Simulation summary

* NbAl in P4/mmm, No. 123: r²SCAN calculated band gap 0.0 eV
* TeO2 in Fdd2, No. 43: HSE06+D3 calculated band gap 4.4 eV [experiment: TeO2 (α, P41212): optical gap 3.75 eV]
* ZnGaAsS in R3m: an optimally tuned hybrid with spin-orbit coupling calculated band gap 2.0 eV
* Ni5Si2B in I4/mcm, No. 140: r²SCAN calculated band gap 0.0 eV
* ScNb2O in P4/nmm, No. 129: r²SCAN calculated band gap 0.0 eV
* Ga5Al3O12 in P1, No. 1: HSE06 calculated band gap 4.9 eV
* 3R-WS2 in R3m: r2SCAN+rVV10 calculated band gap 1.2 eV [experiment: optical gap 2.07 eV (3R)]
* Ba2ErTaO6 in I4/m, No. 87: HSE06 (remark: 4f levels left out) calculated band gap 5.1 eV
* Zn4Sb7AsO16 in Pm, No. 6: HSE06 calculated band gap 3.6 eV
* Pb5Bi3 in Cmmm, No. 65: r2SCAN+rVV10 calculated band gap 0.0 eV
* Rb2HfO3 in P21/m, No. 11: r2SCAN0 calculated band gap 5.3 eV
* In4AsP3 in P63mc, No. 186: HSE06 calculated band gap 1.2 eV
* Ca4CoHf5Ti5SbO28 in P1, No. 1: r2SCAN+rVV10 calculated band gap 2.2 eV
* CuCdZnAlTe4 in Pc, No. 7: r²SCAN calculated band gap 1.5 eV
* Zr2Nb2In in P4/mmm, No. 123: r²SCAN calculated band gap 0.0 eV
* WSb2O6 in Pc: HSE06 calculated band gap 2.9 eV [experiment: WSb2O6 (P-1): band gap 2.42 eV (nanostructure, UV-vis absorption edge of a suspension)]
* Na4Ga3Ti3O12I in P-43n: r²SCAN calculated band gap 4.4 eV
* CoAlB2O6 in C2/c: r2SCAN+U calculated band gap 2.9 eV
* Ge3SiTe6 in P1, No. 1: HSE06 calculated band gap 1.8 eV
* KNaCl2 in R-3m, No. 166: HSE06 calculated band gap 6.5 eV
* CsAlO2 in Cmce: r2SCAN0 calculated band gap 6.7 eV
* ScIrSe3 in Pna21, No. 33: HSE06 calculated band gap 1.0 eV
* Ti3Rh5B2 in P4/mbm, No. 127: r²SCAN calculated band gap 0.0 eV
* CuI in P4/nmm, No. 129: HSE06 with spin-orbit coupling calculated band gap 2.6 eV [experiment: CuI (sphalerite, F-43m): band gap 3.06 eV (298 K)]